| Formula | Space group | Case | lab value | Method | Remark | Result |
|---|---|---|---|---|---|---|
| NaHgPO₄ | Cmcm, #63 | - | - | r²SCAN+D3(BJ) | - | theoretical largest energy gap near the Fermi level 2.192 eV; theoretical energy of the lowest unoccupied state relative to the highest occupied state 2.192 eV |
| Ca₂CdAs₂ | Cmc2₁, #36 | - | band gap = 1.0 eV (UV/vis absorption) | DSH | - | theoretical largest energy gap near the Fermi level 1.799 eV; theoretical energy of the lowest unoccupied state relative to the highest occupied state 1.799 eV |
| Bi₃Sb₃Se₂Te₇ | P1, #1 | neutral vacant Bi site (next to 1 Se and 5 Te), 30-atom simulation cell | - | rVV10 | - | theoretical largest energy gap near the Fermi level 0.210 eV; theoretical energy of the lowest unoccupied state relative to the highest occupied state 0.000 eV |
| GaP | - | Hf incorporated on the Ga sublattice, sublattice concentration 1/16 | GaP (F-43m): band gap = 2.3 eV (p-type) | r²SCAN | doubtful: the moment doesn't fit the electron count, so bands are partly filled on this k-mesh | theoretical largest energy gap near the Fermi level 1.406 eV; theoretical energy of the lowest unoccupied state relative to the highest occupied state 0.000 eV |
| Sb2S3 | P21/c | As substituting for Sb (site 1 of 2), 1 in 16 | undoped Sb2S3 (orthorhombic, Pnma): band gap = 1.7 eV (300 K) | HSE06+D3(BJ) | - | theoretical largest energy gap near the Fermi level 2.314 eV; theoretical energy of the lowest unoccupied state relative to the highest occupied state 2.314 eV |
| PtPdS4 | P21/c | - | - | HSE06 | - | theoretical largest energy gap near the Fermi level 1.323 eV; theoretical energy of the lowest unoccupied state relative to the highest occupied state 1.323 eV |
| Cs₃PtH₅ | P4/mbm, #127 | Ag incorporated on the Pt sublattice, sublattice concentration 1/4 | - | HSE06 | doubtful | theoretical largest energy gap near the Fermi level 1.359 eV |
| wurtz-stannite AgCd₂GaSe₄ | - | - | band gap = 1.7 eV (293 K, optical absorption edge) | DD-PBE0 | - | theoretical largest energy gap near the Fermi level 1.101 eV; theoretical energy of the lowest unoccupied state relative to the highest occupied state 1.101 eV |
| Tl₂PdBr₄ | P4/mmm, #123 | neutral antisite Br on the Pd sublattice, 28-atom simulation cell | - | HSE06 | - | theoretical largest energy gap near the Fermi level 1.865 eV; theoretical energy of the lowest unoccupied state relative to the highest occupied state 0.000 eV |
| Zn₄O₃S | I-42m, #121 | Se incorporated on the S sublattice, sublattice concentration 1/4 | - | RS-DDH | - | theoretical largest energy gap near the Fermi level 2.192 eV; theoretical energy of the lowest unoccupied state relative to the highest occupied state 2.192 eV |
| NaLa₂RuO₆ | P2₁/c, #14 | Ba incorporated on the La sublattice, sublattice concentration 1/8 | - | HSE06 | not the ground state; doubtful | theoretical largest energy gap near the Fermi level 1.111 eV |
| InAl3As2Sb2 | Cm | - | - | DD-r²SCANH | - | theoretical largest energy gap near the Fermi level 1.310 eV; theoretical energy of the lowest unoccupied state relative to the highest occupied state 1.310 eV |
| α-Cs3Sb2Cl9 | P-3m1 | - | optical gap = 2.86 eV (295 K, UV-vis absorption) | HSE06 | - | theoretical largest energy gap near the Fermi level 2.985 eV; theoretical energy of the lowest unoccupied state relative to the highest occupied state 2.985 eV |
| CdHgZnS₃ | P2₁, #4 | - | - | HISS | - | theoretical largest energy gap near the Fermi level 2.357 eV; theoretical energy of the lowest unoccupied state relative to the highest occupied state 2.357 eV |
| GaAl₃As₄ | Cm, #8 | B incorporated on the Ga sublattice (site 1 of 2), sublattice concentration 1/4 | undoped Ga0.25Al0.75As (alloy, F-43m): band gap = 2.0 eV (300 K, indirect, Schottky barrier photoresponse) | LDA | - | theoretical largest energy gap near the Fermi level 0.980 eV; theoretical energy of the lowest unoccupied state relative to the highest occupied state 0.980 eV |
| monoclinic Ba₂TiO₄ | - | Se incorporated on the Ti sublattice, sublattice concentration 1/4 | - | M06-2X | - | theoretical largest energy gap near the Fermi level 6.926 eV; theoretical energy of the lowest unoccupied state relative to the highest occupied state 6.926 eV |
| Rb₂LaBiSe₄ | P2/m, #10 | Zn incorporated on the Bi sublattice, sublattice concentration 1/4 | - | r²SCAN | doubtful | theoretical largest energy gap near the Fermi level 1.428 eV |
| UNiO4 | Imma | neutral Ni vacancy, 24-atom cell | - | HSE06 | - | theoretical largest energy gap near the Fermi level 0.479 eV; theoretical energy of the lowest unoccupied state relative to the highest occupied state 0.000 eV; total magnetization of the cell 4 Bohr magnetons; maximum spin magnetic moment on a single atom 1.377 Bohr magnetons |
| Ga₃AlP₃As | Pmm2, #25 | Se incorporated on the P sublattice (site 3 of 6), sublattice concentration 1/12 | - | r²SCAN | - | theoretical largest energy gap near the Fermi level 1.200 eV; theoretical energy of the lowest unoccupied state relative to the highest occupied state 0.000 eV |
| BaH₂TeO₂F₄ | Pmn2₁, #31 | Sb incorporated on the Te sublattice, sublattice concentration 1/4 | undoped BaH2TeO2F4 (Pmn21): optical gap = 5.9 eV | HSE06 | - | theoretical largest energy gap near the Fermi level 2.871 eV; theoretical energy of the lowest unoccupied state relative to the highest occupied state 2.030 eV; total magnetization of the cell 1 Bohr magnetons; maximum spin magnetic moment on a single atom 0.198 Bohr magnetons |
| BaInVF₆ | P3m1, #156 | - | - | r²SCAN0 | - | theoretical largest energy gap near the Fermi level 4.192 eV; theoretical energy of the lowest unoccupied state relative to the highest occupied state 4.192 eV; maximum spin magnetic moment on a single atom 1.865 Bohr magnetons |
| W₂SSeTe₂ | P3m1, #156 | neutral antisite W on the Te sublattice (site 2 of 2), 24-atom simulation cell | - | r²SCAN-L | - | theoretical largest energy gap near the Fermi level 0.439 eV; theoretical energy of the lowest unoccupied state relative to the highest occupied state 0.000 eV |
| Ba₂CaS₃ | P-3m1, #164 | La incorporated on the Ba sublattice, La doping level: 25% | - | HSE06 | - | theoretical largest energy gap near the Fermi level 2.304 eV; theoretical energy of the lowest unoccupied state relative to the highest occupied state 0.000 eV |
| SnGe3Te4 | R3m | - | - | HSE06 | - | theoretical largest energy gap near the Fermi level 0.310 eV; theoretical energy of the lowest unoccupied state relative to the highest occupied state 0.310 eV |
| Ga₂Al₂PAs₃ | Amm2, #38 | neutral vacant As site (site 1 of 2), 32-atom simulation cell | - | r²SCAN0 | doubtful: the run may have ended in a false, metastable or unconverged electronic or spin state | theoretical largest energy gap near the Fermi level 0.632 eV; total magnetization of the cell 0.000 Bohr magnetons; maximum spin magnetic moment on a single atom 0.000 Bohr magnetons |
| Na₂LiRhH₆ | P-3m1, #164 | - | - | AM05 | - | theoretical largest energy gap near the Fermi level 2.909 eV; theoretical energy of the lowest unoccupied state relative to the highest occupied state 2.909 eV |
| Ga₂PAs | Pm, #6 | S incorporated on the P sublattice (site 1 of 4), sublattice concentration 1/8 | undoped Ga2PAs (alloy, F-43m): band gap = 2.0 eV (300 K) | HSE06 | - | theoretical largest energy gap near the Fermi level 1.271 eV; theoretical energy of the lowest unoccupied state relative to the highest occupied state 0.000 eV |
| cubic CaSiO3 perovskite | Pm-3m | Sr substituting for Ca, 7.14% Sr | - | DD-RSH-CAM | - | theoretical largest energy gap near the Fermi level 7.556 eV; theoretical energy of the lowest unoccupied state relative to the highest occupied state 7.556 eV |
| β-HfMo₂O₈ | C2/c, #15 | Bi incorporated on the Hf sublattice, sublattice concentration 1/4 | - | vdW-DF2 | - | theoretical largest energy gap near the Fermi level 2.076 eV; theoretical energy of the lowest unoccupied state relative to the highest occupied state 0.030 eV |
| Mg₂Cd₃Te₅ | Cm, #8 | neutral vacant Te site (site 2 of 5), 30-atom simulation cell | Cd0.6Mg0.4Te (alloy, F-43m): band gap = 2.35 eV (film, 5 K) | PBEsol | - | theoretical largest energy gap near the Fermi level 1.601 eV; theoretical energy of the lowest unoccupied state relative to the highest occupied state 1.601 eV |
| SrSn₂Te₃ | P-3m1, #164 | neutral antisite Te on the Sn sublattice, 24-atom simulation cell | - | HSE06 | - | theoretical largest energy gap near the Fermi level 0.245 eV; theoretical energy of the lowest unoccupied state relative to the highest occupied state 0.000 eV |
| K₂Cd₂STe₂ | C2/m, #12 | neutral O interstitial, 28-atom simulation cell | - | DD-r²SCANH | - | theoretical largest energy gap near the Fermi level 2.732 eV; theoretical energy of the lowest unoccupied state relative to the highest occupied state 2.732 eV |